First-principles data

(011)-oriented orthorhombic scandium orthoaluminate surface (Cmcm, orthorhombic) / r²SCAN / surface energy γ 1.27 J m⁻²
orthorhombic B₃CuNb₅ (Pmc2₁, orthorhombic) / r²SCAN / density ρ 7.99 g/cm^3 / energy relative to competing phases 34 meV per atom / energy of cohesion 6.63 eV per atom / density of states at the Fermi level 0.31 per eV per atom
NiIr5 (Pmmn) / r²SCAN (remark: the magnetic order is undecided) / magnetic moment 0.00 μB per atom
orthorhombic AlMo₃N₅ (Cmcm, orthorhombic) / r²SCAN (remark: the magnetic order is undecided) / magnetic moment 0.00 μB per atom
SnIrO4 (P2/c) / r2SCAN+rVV10 / density ρ 9.22 g/cm^3 / energy relative to competing phases 143 meV per atom / energy of cohesion 5.07 eV per atom
Cs3Sc3Ti2S10 (Cm) / HSE06 / computed smallest direct gap 1.33 eV / computed band-gap energy (incl. SOC) 1.32 eV
WIr (Pnma), (102) surface / r²SCAN / electron work function 4.77 eV
PdSiSe3 (C2/m) / r2SCAN+rVV10 / density ρ 5.17 g/cm^3 / energy of cohesion 3.93 eV per atom
takedaite (tricalcium borate) / r²SCAN / modulus of rigidity 39 GPa / E-modulus 102 GPa
LiMn2Ge (Fm-3m) / r²SCAN / magnetic moment 0.00 μB per atom
PbCu6O8 (Fm-3m) / r2SCAN+U+rVV10 / largest atom-resolved magnetic moment 0.62 μ_B / saturation magnetization 0.00 T / energetic preference for ferromagnetism over the lowest-lying alternative ordering -53 meV per magnetic atom
Ni4AlSi3 (Pm) / r²SCAN / E_f -0.48 eV per atom
Sc3Pt2In3 (P-62m) / r²SCAN / cell volume per atom 20.2 Å^3/atom
trigonal B₂Ca₇ (P31m, trigonal) / r²SCAN / density ρ 1.58 g/cm^3 / energy relative to competing phases 104 meV per atom / energy of cohesion 3.02 eV per atom / density of states at the Fermi level 0.45 per eV per atom
(011)-oriented orthorhombic BMnRh surface (Pnma, orthorhombic) / r²SCAN / electron work function 3.88 eV
triclinic Cu₂V₃W₅ (P-1, triclinic) / r²SCAN (remark: the magnetic order is undecided) / magnetic moment 0.03 μB per atom
VFe (I4/mcm), (110) surface / PBEsol / surface energy γ 2.68 J m⁻²
monoclinic AsNi₂O₅ (C2/c, monoclinic) / r2SCAN+U (remark: not an altermagnet) / maximum spin polarization of the current over all directions 0.00 % / maximum altermagnetic spin splitting 0.00 eV / mean altermagnetic spin-splitting energy ⟨ΔE⟩ 0.000 eV
monoclinic BiGaO₅Si (C2/c, monoclinic), no spin / r²SCAN / density ρ 6.89 g/cm^3 / energy of cohesion 5.18 eV per atom
BiPaO4 (I41/amd), (111) surface / r²SCAN / surface energy γ 0.72 J m⁻²
monoclinic GaO₄Ru (P2/c, monoclinic) / r²SCAN / cell volume per atom 10.2 Å^3/atom
monoclinic AgFeLiNbO₅ (C2, monoclinic) / r²SCAN / density ρ 5.22 g/cm^3 / energy relative to competing phases 58 meV per atom / energy of cohesion 5.30 eV per atom
trigonal La₂O₉Re₃ (P-3c1, trigonal) / HSE06 / largest atom-resolved magnetic moment 1.35 μ_B / saturation magnetization 0.00 T / energetic preference for ferromagnetism over the lowest-lying alternative ordering -415 meV per magnetic atom
UReO6 (P212121) / r2SCAN+rVV10 / computed smallest direct gap 0.40 eV
orthorhombic MnO₅RhSe (Pmma, orthorhombic) / r2SCAN+U+rVV10 / largest atom-resolved magnetic moment 3.44 μ_B / saturation magnetization 0.36 T / modulus of the electron spin polarization P(E_F) 68 % / energetic preference for ferromagnetism over the lowest-lying alternative ordering 15 meV per magnetic atom
rhombohedral hafnium(IV) telluride (R-3m, rhombohedral) / rev-vdW-DF2 / cell volume per atom 31.0 Å^3/atom
(101)-oriented orthorhombic Ge₄H₆N₂S₉Zn surface (I2₁2₁2₁, orthorhombic) / r²SCAN (remark: may be polar) / surface energy γ 0.13 J m⁻²
triclinic La₃Na₄O₂₄SrTa₂V₆ (P1, triclinic) / r²SCAN / magnetic moment 0.17 μB per atom
rhombohedral yttrium sesquioxide (R-3c, rhombohedral) / r²SCAN / cell volume per atom 14.6 Å^3/atom; vs measured: Y2O3 (Ia-3): volume 14.91 Å³/atom (diffraction)
orthorhombic AlB₃C₃ (Pnma, orthorhombic) / r²SCAN / modulus of rigidity 68 GPa / E-modulus 147 GPa
SrBS3 (P-1), no spin / r²SCAN / E_f -1.20 eV per atom
ZrSe3 (P21/m) / diffusion Monte Carlo on cohesion (with LDA's fixed nodes, against r2SCAN+rVV10) / cohesive energy correction ΔE_coh from diffusion quantum Monte Carlo -0.13 eV per atom